Simulation summary

We ran r2SCAN on Zr₃TaC₄ in Cmmm, No. 65 and found that its G-modulus is 197 GPa, its Young modulus is 471 GPa, its Poisson's ratio is 0.19, its ρ is 8.35 g/cm³, its bulk modulus of elasticity is 257 GPa and its universal anisotropy factor A_U is 0.02.
When NdCr₄Al₈ in I4/mmm, No. 139 is calculated with r2SCAN, the G-modulus is 84.1 GPa, the Young modulus is 195 GPa, the Poisson's ratio is 0.16, the ρ is 4.38 g/cm³, the bulk modulus of elasticity is 95.4 GPa and the universal anisotropy factor A_U is 0.08.
We ran r2SCAN on La₃NS₃ in Pnma, No. 62 and found that its G-modulus is 29.0 GPa, its Young modulus is 74.0 GPa, its Poisson's ratio is 0.27, its ρ is 5.14 g/cm³, its bulk modulus of elasticity is 49.1 GPa and its universal anisotropy factor A_U is 0.76.
When Pb4Cu(SO4)2(OH)6 in P-1 is calculated with r2SCAN, the G-modulus is 16.8 GPa, the Young modulus is 44.7 GPa, the Poisson's ratio is 0.33, the ρ is 5.96 g/cm³, the bulk modulus of elasticity is 43.4 GPa and the universal anisotropy factor A_U is 1.1. Experiment gives it a density of 5.98 g/cm³ (chenite, single crystal, measured specific gravity).
We ran r2SCAN+rVV10 on TlAlS2 in C2/c and found that its G-modulus is 12.3 GPa, its Young modulus is 33.4 GPa, its Poisson's ratio is 0.36, its ρ is 5.00 g/cm³, its bulk modulus of elasticity is 40.0 GPa and its universal anisotropy factor A_U is 3.0.
When CaMg8Ag4 in I4/mmm is calculated with r2SCAN, the G-modulus is 24.7 GPa, the Young modulus is 64.1 GPa, the Poisson's ratio is 0.30, the ρ is 4.05 g/cm³, the bulk modulus of elasticity is 52.9 GPa and the universal anisotropy factor A_U is 0.85.
When Mg₂Ag₃ in I4/mmm, No. 139 is calculated with r2SCAN, the G-modulus is 22.6 GPa, the Young modulus is 61.7 GPa, the Poisson's ratio is 0.36, the ρ is 6.94 g/cm³, the bulk modulus of elasticity is 76.1 GPa and the universal anisotropy factor A_U is 13.
When monoclinic ZrO2 in P21/c is calculated with r2SCAN, the G-modulus is 91.6 GPa, the Young modulus is 237 GPa, the Poisson's ratio is 0.29, the ρ is 5.78 g/cm³, the bulk modulus of elasticity is 176 GPa and the universal anisotropy factor A_U is 0.74. Experimentally, it has a shear modulus of 97 GPa (baddeleyite), a Young's modulus of 245 GPa (monoclinic), a Poisson's ratio of 0.3 (monoclinic, ceramic), a density of 5.68 g/cm³ (α) and a bulk modulus of 187 GPa (single crystal, average of single-crystal elastic constants from Brillouin scattering).
When Ta₄GaGe in P4/mcc, No. 124 is calculated with r2SCAN, the G-modulus is 120 GPa, the Young modulus is 303 GPa, the Poisson's ratio is 0.26, the ρ is 14.3 g/cm³, the bulk modulus of elasticity is 210 GPa and the universal anisotropy factor A_U is 0.22.
We ran r2SCAN+U+rVV10 on Mn₂RhO₆ in P3̄1m, No. 162 and found that its G-modulus is 36.5 GPa, its Young modulus is 94.2 GPa, its Poisson's ratio is 0.29, its ρ is 5.31 g/cm³, its bulk modulus of elasticity is 44.8 GPa and its universal anisotropy factor A_U is 8.5.
When Sr2Pt8P in Amm2 is calculated with r2SCAN, the G-modulus is 61.6 GPa, the Young modulus is 163 GPa, the Poisson's ratio is 0.33, the ρ is 14.3 g/cm³, the bulk modulus of elasticity is 155 GPa and the universal anisotropy factor A_U is 0.15.
When Sc₄Mg₃ in I4/mmm, No. 139 is calculated with r2SCAN, the G-modulus is 32.9 GPa, the Young modulus is 80.8 GPa, the Poisson's ratio is 0.23, the ρ is 2.51 g/cm³, the bulk modulus of elasticity is 49.8 GPa and the universal anisotropy factor A_U is 2.2.